Computed values

LDA run on Mo4SeS2Te5 (Cm) finished: calculated energy gap = 0.36 eV
LAK run on RuSeTe(001) slab (P213), 6.2 Å thick film finished: calculated energy gap = 1.01 eV
PBEsol run on Zn2SiO4 (R-3) finished: calculated energy gap = 2.85 eV [experiment: band gap = 5.4 eV (willemite)]
MS-B86bl run on GaAl2N3(010) slab (Cc), 14.1 Å thick film finished: calculated energy gap = 2.73 eV [experiment: GaAl2N3 (alloy, P63mc): band gap = 4.87 eV (film, optical transmittance and reflectance)]
r2SCAN+rVV10 run on Mo2SeTe3 (C2/m) finished: calculated energy gap = 0.75 eV
HSE06 run on Rh7In3 (C2/m), (100) surface, 13.7 Å film finished: calculated energy gap = 0.00 eV
HSE06 run on Fe3PtNi3 (I4mm) finished: calculated energy gap = 0.00 eV
r2SCAN run on Sc2Ti2Ge2N (I4/mmm), (100) surface, 10.0 Å film finished: calculated energy gap = 0.00 eV
HSE06 run on Hf4FeGa(110) slab (P4/mcc), 9.0 Å thick film finished: calculated energy gap = 0.00 eV
HSEsol run on Nb2RhCo2 (P4/mbm), (100) surface, 13.5 Å film finished: calculated energy gap = 0.00 eV
PBEsol run on Ba3SiI2(010) slab (Fddd), 10.4 Å thick film finished: calculated energy gap = 0.23 eV
HSE06 run on Pd5Ni(101) slab (P4/mmm), 5.3 Å thick film finished: calculated energy gap = 0.00 eV
PBEsol run on Ba3Au4(010) slab (Immm), 11.7 Å thick film finished: calculated energy gap = 0.00 eV
HSE06 run on Rh3Pt7(100) slab (C2/m), 20.6 Å thick film finished: calculated energy gap = 0.00 eV
HISS run on Sc5SbTe4 (I4/m) finished: calculated energy gap = 0.00 eV
HISS run on In3As2Sb(110) slab (Cmc21), 13.0 Å thick film finished: calculated energy gap = 1.45 eV
LDA run on Mg5ZnO6 (P-4m2) finished: calculated energy gap = 2.42 eV
HSE06 run on TaMnCoAl (F-43m) finished: calculated energy gap = 1.48 eV
rMS-RPBEl run on SrLaCoH6(110) slab (F-43m), 7.7 Å thick film finished: calculated energy gap = 0.00 eV
rVV10 run on W3ZrS6Te2 (Imm2) finished: calculated energy gap = 0.00 eV
HISS run on HgSnBi2, (11-20)-oriented film, ~9 Å slab cut parallel to the {110} planes of the cubic parent structure finished: calculated energy gap = 0.00 eV
PBE0@PBE run on HfSiO4 (I41/amd), (110) surface, 4.6 Å film finished: calculated energy gap = 6.55 eV [experiment: bulk HfSiO4 (amorphous): band gap = 6.0 eV]
r2SCAN+D3(BJ) run on CuGeP2(110) slab (I-42d), 3.7 Å thick film finished: calculated energy gap = 0.00 eV
MN15-L run on NaLa2TlSe4 (P2/m) finished: calculated energy gap = 1.32 eV
optB88-vdW run on Ti2TaMn (P4/mmm) finished: calculated energy gap = 0.00 eV
HSE03 run on Cs2TcBr6, (110) film, about 11 Å thick (on the ordered crystal's own axes), with I for the outermost Br (remark: doubtful: the run may have ended in a false, metastable or unconverged electronic or spin state) finished: calculated energy gap = 0.00 eV
PBEsol+SOC run on CrSCl (Pmmn), nanosheet, 1-layer-thick film finished: calculated energy gap = 0.40 eV
PBEsol+DMFT run on NbCuSe2 (P63mc) finished: calculated energy gap = 0.00 eV
HSE06 run on Nb (Cccm), (001) surface, 7.2 Å film finished: calculated energy gap = 0.00 eV [experiment: bulk Nb (Im-3m): band gap = 0 eV (a metal, no gap)]
HSE06 run on ScNiSn (P-62m), (10-10) surface, 18.5 Å film finished: calculated energy gap = 0.00 eV
HSE06 run on Au2Pd3Sn2(001) slab (C2/m), 13.1 Å thick film finished: calculated energy gap = 0.00 eV
HSE03 run on SrMgPtGa2 (Imm2), (100) surface, 8.7 Å film finished: calculated energy gap = 0.00 eV